DFT results

Na$_{6}$CrFeSi$_{2}$C$_{2}$O$_{14}$ (Pm, monoclinic), +0.75% shear deformation between [010] and [100] / HSE (remark: not the ground state) / highest spin magnetic moment among all atomic sites: 4.129 Bohr magnetons / strain energy: 0.069 meV atom⁻¹ / shear component of the stress tensor: 0.268 GPa
FeCuC$_{5}$N$_{6}$O (I4mm, tetragonal) / PBEsol+U / highest spin magnetic moment among all atomic sites: 0.726 Bohr magnetons
NdHI$_{2}$ (R3m, rhombohedral) / rVV10+SOC (remark: not the ground state) / highest spin magnetic moment among all atomic sites: 2.879 Bohr magnetons / magnitude of the largest atomic orbital magnetic moment: 0.793 Bohr magnetons
VPt$_{2}$S$_{6}$ (R-3, rhombohedral), collinear AFM, moments changing sign from one (10-11) plane to the next / HISS (remark: doubtful: the run may have ended in a false, metastable or unconverged electronic or spin state) / highest spin magnetic moment among all atomic sites: 1.782 Bohr magnetons
NiTa$_{2}$Cl$_{12}$ (P-1, triclinic), under uniaxial strain of -1.2% in the [100] direction / HSE / highest spin magnetic moment among all atomic sites: 1.699 Bohr magnetons
MnNiV$_{2}$O$_{7}$ (C2, monoclinic) / TASK (remark: not the ground state) / highest spin magnetic moment among all atomic sites: 4.500 Bohr magnetons
Sc$_{4}$CoCu$_{3}$ (P4/mmm, tetragonal), -3.6% biaxial strain in (001), no Poisson relaxation / GGA-PBEsol (remark: doubtful) / highest spin magnetic moment among all atomic sites: 0.351 Bohr magnetons / strain energy: 32.25 meV atom⁻¹
Ni$_{2}$SiO$_{4}$ spinel, under uniaxial strain of -1.5% in the [111] direction / GGA-PBEsol / highest spin magnetic moment among all atomic sites: 1.553 Bohr magnetons / strain energy: 1.543 meV atom⁻¹ / uniaxial stress σ (positive in tension): -3.378 GPa; vs expt.: unstrained Ni2SiO4 (Pnma): ordered moment 2.03 μB (for Ni, 2 K, neutron powder diffraction)
Na$_{2}$SrMnP$_{2}$O$_{8}$ (P-3m1, trigonal), keeping the Na$_{2}$BaMnP$_{2}$O$_{8}$ lattice / GGA-PBEsol / highest spin magnetic moment among all atomic sites: 4.494 Bohr magnetons
VW$_{3}$S$_{4}$Te$_{4}$ (P3m1, trigonal) / HSE (remark: doubtful) / highest spin magnetic moment among all atomic sites: 1.859 Bohr magnetons
LiFeI$_{4}$ (P2/m, monoclinic), collinear AFM, moments changing sign from one (100) plane to the next / HSE03 (remark: doubtful: a label or description may not fit the structure that was computed) / highest spin magnetic moment among all atomic sites: 3.883 Bohr magnetons
HfZrMoTiO8 (P222), +1.6% uniaxial strain along [010], other dimensions held / r²SCAN+D3(BJ) / highest spin magnetic moment among all atomic sites: 1.192 Bohr magnetons / strain energy: 3.028 meV atom⁻¹ / uniaxial stress σ (positive in tension): 5.583 GPa
K$_{2}$BaIrO$_{4}$ (I-4m2, tetragonal), (001) plane strained biaxially by -2% / r²SCAN / highest spin magnetic moment among all atomic sites: 1.665 Bohr magnetons / strain energy: 9.619 meV atom⁻¹ / mean in-plane stress (negative in compression): -4.320 GPa
NaLiCoS$_{2}$ (Cm, monoclinic) / B3PW91 / highest spin magnetic moment among all atomic sites: 2.480 Bohr magnetons
Ce$_{2}$S$_{2}$Te (P-3m1, trigonal), keeping the Lu$_{2}$S$_{2}$Te lattice / r²SCAN / highest spin magnetic moment among all atomic sites: 0.933 Bohr magnetons
CoTiO3 (Pnma), on the lattice of MnTiO3 / GGA-PBEsol / highest spin magnetic moment among all atomic sites: 2.514 Bohr magnetons; vs expt.: CoTiO3 (R-3): ordered moment 3.08 μB (for Co, at 1.5 K, by neutron diffraction, on a powder)
Sr$_{2}$CuN$_{2}$O$_{8}$ (C2/m, monoclinic) / optPBE-vdW / highest spin magnetic moment among all atomic sites: 0.546 Bohr magnetons
MgCdCoAs$_{2}$O$_{8}$ (P1, triclinic) / PBEsol+SOC / highest spin magnetic moment among all atomic sites: 2.567 Bohr magnetons / magnitude of the largest atomic orbital magnetic moment: 0.151 Bohr magnetons
K$_{2}$CrSi$_{3}$O$_{9}$ (P1, triclinic) / r²SCAN / highest spin magnetic moment among all atomic sites: 2.080 Bohr magnetons
RuAuF6 (R-3) / LDA / highest spin magnetic moment among all atomic sites: 1.787 Bohr magnetons
Pb$_{2}$RuBiO$_{6}$ (Fm-3m, cubic), keeping the Ba$_{2}$RuBiO$_{6}$ lattice / HSE / highest spin magnetic moment among all atomic sites: 2.195 Bohr magnetons
Na3NpO4 (Fmmm) / HSE06+SOC / highest spin magnetic moment among all atomic sites: 1.818 Bohr magnetons / magnitude of the largest atomic orbital magnetic moment: 2.675 Bohr magnetons
ZrCrSb (Pnma, orthorhombic) / PBEsol+U / highest spin magnetic moment among all atomic sites: 3.853 Bohr magnetons
Cs$_{2}$KMoBr$_{6}$ (Fm-3m, cubic) / DD-r²SCANH / highest spin magnetic moment among all atomic sites: 2.597 Bohr magnetons